Computed values

GGA-PBEsol gives HfNbNi2 (No. 123) (under 9 GPa) (remark: without LO-TO splitting) a maximum zone-center phonon frequency (no LO-TO splitting) of 217 cm^-1. rVV10 gives GeAs2S2Te2 (Imm2) (at 4 GPa) a calculated VBM–CBM gap of 0.00 eV. PBE+D3(BJ) predicts that 2H-WSSe (P63mc) (+5.4% shear strain between [0001] and [11-20]) (remark: without LO-TO splitting) has a maximum zone-center phonon frequency (no LO-TO splitting) of 417 cm^-1. As measured, WSSe (Janus 2H-type monolayer, P3m1) has a highest zone-centre phonon of 420 cm⁻¹ (monolayer, 298 K, Raman). r²SCAN gives B2 RuGa (Pm-3m) a volume per atom of 13.5 A^3/atom. When it is measured, the volume is 13.64 Å³/atom (diffraction).